{"compound": "CrAg₃Se₄", "space_group": "P4̄3m, #215", "method": "PET-OMat-S (machine-learned potential)", "formation enthalpy [eV/atom]": -0.21}
{"compound": "TlCuS", "space_group": "P4/nmm", "expt.": "formation enthalpy -88.31 kJ/mol (298 K, EMF of cells with a Cu+ solid electrolyte)", "method": "MS2", "remark": "doubtful: it includes the strain energy of another functional's geometry", "formation enthalpy [eV/atom]": -0.19}
{"compound": "PbGe₃Se₂Te₂", "space_group": "Cm, #8", "method": "GGA-PBEsol", "formation enthalpy [eV/atom]": -0.22}
{"compound": "TaNi", "space_group": "P4/mmm, #123", "method": "GGA-PBEsol", "formation enthalpy [eV/atom]": -0.17}
{"compound": "Ag₃AuS₂", "space_group": "R32, #155", "method": "r2SCAN meta-GGA", "formation enthalpy [eV/atom]": -0.13}
{"compound": "Ba₂LiAgP₂", "space_group": "C2/m, #12", "method": "HSE06 hybrid DFT", "formation enthalpy [eV/atom]": -0.95}
{"compound": "FrRbTiCl₆", "space_group": "F4̄3m, #216", "method": "r2SCAN+D3(BJ)-ATM", "formation enthalpy [eV/atom]": -2.17}
{"compound": "LaCuPdIn", "space_group": "R3m, #160", "method": "DFT-LDA", "remark": "doubtful: it includes the strain energy of another functional's geometry", "formation enthalpy [eV/atom]": -0.48}
{"compound": "Ca₂V₂O₇", "space_group": "C2/m, #12", "expt.": "Ca2V2O7 (P-1): formation enthalpy -3083 kJ/mol, or -2.905 eV/atom (298 K, Kubaschewski's thermochemical tables)", "method": "BLYP", "remark": "doubtful: it includes the strain energy of another functional's geometry", "formation enthalpy [eV/atom]": -2.99}
{"compound": "ZrTi₃Au₄Al₄", "space_group": "C2/m, #12", "method": "GGA-PBEsol", "formation enthalpy [eV/atom]": -0.56}
{"compound": "AgCuAl₂S₄", "space_group": "I4̄2m, #121", "method": "SOGGA11", "remark": "doubtful: it includes the strain energy of another functional's geometry", "formation enthalpy [eV/atom]": -0.68}
{"compound": "NaAuS2", "space_group": "P4/mbm", "method": "vdW-DF", "remark": "doubtful: it includes the strain energy of another functional's geometry", "formation enthalpy [eV/atom]": -0.53}